DFT-r2SCAN run on Bi2Cd3O6 (space group P-1) finished: volume per atom = 16.4 Å^3/atom
DFT-r2SCAN run on triclinic TcMo3Sc17O36 (space group P1) finished: formation energy = -3.38 eV per atom
the study of a defect (r²SCAN, against HSE06's band edges) run on orthorhombic InZn2AgS4 (space group Pmn21), Zn-site Li (Li_Zn) finished: defect formation energy at mid-gap under the most favorable growth conditions = 0.14 eV
DFT-r2SCAN run on tetragonal Al4ZnNb10 (211) (space group P42/mnm) finished: surface energy = 2.49 J m-2
r²SCAN+rVV10 run on tetragonal vanadium pentafluoride (VF5) (space group P-4) finished: volume per atom = 29.7 Å^3/atom; vs expt.: VF5 (Pnma): volume 14.16 Å³/atom (diffraction)
DFT-r2SCAN run on VO2F (space group Cc) finished: modulus of rigidity = 29 GPa, E-modulus = 68 GPa
DFT-r2SCAN run on cubic RuAcGe3 (100) (space group Pm-3n), alternative termination finished: surface energy = 1.01 J m-2
DFT-r2SCAN run on rhombohedral MgBa3O4 (space group R-3c) (remark: without LO-TO splitting) finished: highest phonon wavenumber at q = 0 (without LO–TO splitting) = 644 cm⁻¹
DFT-r2SCAN run on trigonal Al2YSi2 (01-11) (space group P-3m1) finished: vacuum work function = 3.48 eV
DFT-r2SCAN run on rhombohedral CdSr3LiAsS3 (space group R3m) finished: modulus of rigidity = 33 GPa, E-modulus = 82 GPa
r²SCAN+rVV10 run on rhombohedral Ge31TcTe8Se24 (space group R3m) finished: maximum local moment m_max = 3.52 μ_B, saturation magnetisation μ_0M_s = 0.00 T, energy by which FM order is favored over the best competing order = -43 meV per magnetic atom
r²SCAN+D4 run on orthorhombic ZrAs3 (space group Pnma) finished: formation energy = -0.69 eV per atom
DFT-HSE06 run on trigonal Be8Ag4Si3O16 (space group P-3m1), neutral O vacancy (V_O) finished: vacancy-induced change in total magnetic moment = 0.00 μ_B
DFT-r2SCAN run on hexagonal Y2CSe (space group P63/mmc) finished: bulk modulus = 104 GPa
a fit to the RPA's screening (on r²SCAN's bands) run on trigonal TcBi3BaNa2O13 (space group P-3) finished: reciprocal screening length = 1.28 Å⁻¹
DFT-r2SCAN run on rhombohedral Ru4Tl4O13 (space group R-3m) finished: net magnetization = 0.00 μB per atom
DFT-r2SCAN run on orthorhombic LaNaSiO4 (space group Pnma) finished: formation energy = -3.17 eV per atom
r²SCANh run on tetragonal ReW7Ca7RbO32 (space group P-4) finished: ρ = 6.04 g cm⁻³, energy above the convex hull of competing phases = 39 meV/atom
DFT-r2SCAN run on trigonal Ca2SF2 (01-13) (space group P-3m1) finished: surface energy = 0.61 J m-2
DFT-r2SCAN run on AcAl2 (space group I41/amd), (114) surface finished: vacuum work function = 3.42 eV
DFT-r2SCAN run on cubic CuBaSi (space group P213) finished: bulk modulus = 55 GPa
DFT-PBEsol run on rhombohedral Zn2Nb7C6 (space group R-3m) finished: ρ = 7.54 g cm⁻³, energy above the convex hull of competing phases = 81 meV/atom, D(EF) = 0.38 per eV per atom
r²SCAN+rVV10 run on monoclinic MgYNd2O5Cl (space group P21/c) finished: modulus of rigidity = 57 GPa, E-modulus = 143 GPa
DFT-r2SCAN run on LaPt (space group Cmcm) finished: modulus of rigidity = 22 GPa, E-modulus = 61 GPa